Within r2SCAN+rVV10, KCuS [I4/mmm] is found to have a magnetic moment of 0.00 μB per atom.
Within r2SCAN, the (10-13) surface of LiSc2S3 [P-3m1] is found to have a surface energy of 0.57 J/m².
CaCu3HfTc3O12 [R-3] was studied in r2SCAN+U, where its calculated least direct gap equals 0.86 eV.
Nb2O3 (niobium(III) oxide) [No. 15] was studied in r2SCAN, where its magnetic moment equals 0.00 μB per atom.
Within r2SCAN, GeBAsO6 [No. 9] is found to have a shear modulus of 46 GPa and a Young's modulus of 107 GPa.
Within r2SCAN, Ni2Pt7 [P-31m] is found to have a calculated band gap of 0.00 eV.
Within r2SCAN+rVV10, Sr2RhGa [No. 160] is found to have a density of 4.46 g/cm³, an energy above competing phases of 17 meV/atom, a cohesive energy of 3.68 eV/atom and a states at Fermi level of 0.67 per eV per atom.
Within r2SCAN, SrSnNbN3 [No. 11] is found to have a magnetic moment of 0.00 μB per atom.
ZnMoO4 (zinc molybdate) [No. 186] was studied in r2SCAN, where its calculated band gap equals 4.87 eV. As measured, ZnMoO4 (P2/c) has a band gap of 3.17 eV (powder, diffuse reflectance).
BaHg2(AsO4)2 [No. 14] was studied in r2SCAN, where its bulk modulus equals 38 GPa.
Within r2SCAN+rVV10, CuGe2Sb2 [No. 156] is found to have a volume of 25.6 Å³ per atom.
Within r2SCAN+U, PbCu2O3 [No. 15] is found to have a lead of the best altermagnetic order over the best other of -9.0 meV per magnetic atom.
Within a test of r2SCAN's magnetic order (no splitting calculated), NiCr2S4 [No. 12] is found to have a mean altermagnetic splitting in HSE06 of 0.000 eV.
Within r2SCAN, NaSrBiSe3 [No. 12] is found to have a formation energy of -1.35 eV per atom.
Within HSEsol, CsAl(PO4)F [No. 198] is found to have a volume of 18.4 Å³ per atom.
ScCo2Tl [No. 51] was studied in PBEsol, where its formation energy equals -0.15 eV per atom.